According to r2SCAN+U, ZnNi2O4 (I41/a) has a mass per unit volume of 5.95 g/cc and a formation energy with respect to competing phases of -20 meV atom⁻¹.
At the r2SCAN level, full-Heusler ScPd2Sn shows a formation energy per atom of -0.88 eV/atom.
According to PBEsol, the (10-12) surface of TiS (P63/mmc) has a work function φ of 3.62 eV.
According to HSE06, CaMo5O8 (P21/c) has a magnetization M of 0.00 μ_B/atom.
At the r2SCAN level, a (001) slab of KPtIn6 (P4/mmm) shows a work function φ of 2.83 eV.
According to r2SCAN+rVV10, Sr4Cu2O7 (P21/c) has a cell volume per atom of 13.7 Å³ per atom.
At the r2SCAN, for the best-conducting or the mean polarisation level, Pt5Ag7 (P-3m1) (remark: above a zero of ε1 at 5.94 eV that is too damped to count) shows a lowest plasmon energy ħω_p (highest-conductivity or averaged polarization) of 23.04 eV.
According to r2SCAN, NaLu2F7 (R-3m) has a mass per unit volume of 6.23 g/cc, a formation energy with respect to competing phases of 59 meV atom⁻¹ and a cohesion energy of 5.66 eV/atom.
According to HSE06 with spin-orbit coupling where it matters, at 300 K, Ag3PS4 (Pmn21) has a hole density-of-states effective mass (HSE06) of 1.12 m_0.
At the r2SCAN, harmonic level, monoclinic RbTaO3 (C2/m) shows a r2SCAN-calculated lowest optical vibrational frequency at Γ (minus sign for imaginary modes) of 44 cm⁻¹, a highest q = 0 phonon frequency from the analytic part of the r2SCAN dynamical matrix of 876 cm⁻¹, an ω_min at cell-doubling q-points (r2SCAN, negative if imaginary) of -15 cm⁻¹, a r²SCAN minimum phonon frequency (negative if imaginary, otherwise set to 0) of -15 cm⁻¹ and an ω_max (r2SCAN) of 903 cm⁻¹.
According to r2SCAN+rVV10, LiAuS (Fddd) has a compression modulus of 46 GPa.
At the Boltzmann equation in r2SCAN+U level, CrTiSbO6 (P42nm) (remark: without scattering by spins) shows a r2SCAN+U anisotropy ratio (max/min) of the lattice thermal conductivity at room temperature of 1.12, a lattice thermal conductivity κl along the lowest-conductivity direction, calculated with r²SCAN+U at room temperature of 20.93 W m-1 K-1 and a r2SCAN+U BTE lattice thermal conductivity κ_lat at room temperature, averaged over x, y and z of 21.79 W m-1 K-1.
According to phonons alone in PBEsol, with the spins held in order, at 300 K, ScMn4Ga4Al4 (I4/mmm) has a phonon-limited electron mean free path at room temperature of 4.6 nm and a phonon-limited electrical resistivity at room temperature of 45.58 μΩ cm.
At the r2SCAN level, TiCuIn (P63/mmc) shows a metric chroma (C*) of 8, a CIELAB L* of 75, a CIE a* of -2, a b* value of 8, a lowest of the three principal plasma energies of 2.22 eV and a ratio of the second-largest to the largest principal plasma energy of 0.57.
According to r2SCAN, a (11-20) slab of PaZnGa (P63/mmc) has a specific surface energy of 1.45 J m⁻².
According to r2SCAN, Zr3BeN (Cmcm) has a cell volume per atom of 16.2 Å³ per atom.
At the r2SCAN level, La3Pt4In7 (C2/m) shows an average interband ε2 from 800 to 2500 nm of 49.0, an average C_abs/V of a small sphere in water (λ = 700–1350 nm) of 4.4 μm² per μm³ and an average C_abs/V of a small sphere in water (λ = 400–700 nm) of 19.8 μm² per μm³.
At the time-dependent r2SCAN level, NpNiRu (Imma) shows a position of the main maximum of −Im(1/ε) in TD-DFT of 31.3 eV.
According to HSE06, Ca2Hf7O16 (R-3) (temperature: 300) has a BTE-calculated κ_latt in the direction of easiest heat flow at room temperature (DFT-HSE06) of 4.50 W m-1 K-1, an isotopically pure mean κL at room temperature (HSE06, BTE) of 4.43 W m-1 K-1, a Γ_4ph/Γ_total of heat-carrying modes (300 K, BTE, HSE06) of 4.6 %, a mean free path above which phonons carry half of the heat at room temperature (Boltzmann transport, HSE06) of 37.2 nm, a 300 K lattice thermal conductivity (LTC) along a from the Peierls–Boltzmann equation using HSE06 of 4.50 W m-1 K-1 and a bb component of the lattice thermal conductivity tensor at room temperature (BTE with HSE06 force constants) of 4.50 W m-1 K-1.
At the r2SCAN level, the (10-14) surface of ScCrC2 (P63/mmc) shows a work function φ of 3.41 eV.
When CdSiAs2 (I-42d) is measured, the band gap is 1.55 eV and the density is 5.12 g/cm³ (chalcopyrite, 298 K, X-ray). According to HSE06+D3, chalcopyrite CdSiAs2 has a theoretical min. direct gap of 1.69 eV, a theoretical band gap in the presence of spin-orbit coupling of 1.64 eV, a mass per unit volume of 5.24 g/cc and a formation energy with respect to competing phases of -45 meV atom⁻¹.
At the strained cells' stresses (r2SCAN) level, MgCd2Se2S (Cmc21) shows a longitudinal elastic constant supplied to AMSET of 76 GPa.
At the r2SCAN level, ZrCu4Al2 (I4/mmm) shows a shear modulus μ of 73 GPa and a Young's modulus E of 187 GPa.
At the Meep, on r2SCAN level, La5IrSe4 (I4/mmm) shows a wire-grid extinction ratio (ER) at λ = 365 nm of 14.3 dB and a wire-grid polarizer transmittance at 365 nm of 71 %.
At the r2SCAN level, the (411) surface of CaPd8 (I4/mmm) shows a specific surface energy of 1.45 J m⁻².
According to r2SCAN, delafossite CuGaO2 (temperature: 300) has a max. principal κL (300 K, BTE, r2SCAN) of 42.76 W m-1 K-1, a lattice contribution to the thermal conductivity at room temperature (directional average, single isotope per element, r2SCAN + BTE) of 30.47 W m-1 K-1, a four-phonon contribution to the total scattering rate of heat-carrying phonons at room temperature (BTE, r2SCAN) of 14.1 %, a Λ at κ_cum/κL = 0.5 (r2SCAN phonon BTE, 300 K) of 138.0 nm, a phononic thermal conductivity κph parallel to the crystallographic a axis at room temperature from the BTE at the r2SCAN level of 23.54 W m-1 K-1 and a phonon thermal conductivity along b at room temperature from r²SCAN Boltzmann transport calculations of 23.54 W m-1 K-1.
At the r2SCAN+rVV10 level, Mg3CdTe4 (P-43m) shows a formation energy per atom of -0.90 eV/atom.
According to r2SCAN, a (103) slab of LaNi5Ge2 (Immm) (no spin) has a work function φ of 4.01 eV.
At the r2SCAN+U level, IrVO5 (Pnma) shows a maximum atomic magnetic moment μ_max of 0.37 μ_B, a magnetic polarization J of 0.00 T, a magnitude of the spin polarization at the Fermi level of 0.00 % and an energy gain of the FM state over the most stable alternative spin configuration of -13 meV per magnetic atom.
At the HSE06 level, dolomite-type MgSn(BO3)2 shows a magnetization M of 0.00 μ_B/atom.
According to r2SCAN, a (2-1-12) slab of LaIr2O6 (P-31m) has a specific surface energy of 1.21 J m⁻².
According to a calculation of effective masses (r2SCAN on HSE06's structure, without spin-orbit coupling), AlSiCN (P3m1) has an electron density-of-states effective mass of 1.19 m_0, a DOS effective mass md* for holes of 2.23 m_0, a mean hole effective mass mh* of 1.07 m_0, a smallest splitting between the lowest and next conduction bands near the conduction band minimum of 0.81 eV, an effective electron mass mn* in the direction of lowest mass of 0.45 m_0 and a largest principal value of the conduction-band effective mass tensor of 0.47 m_0.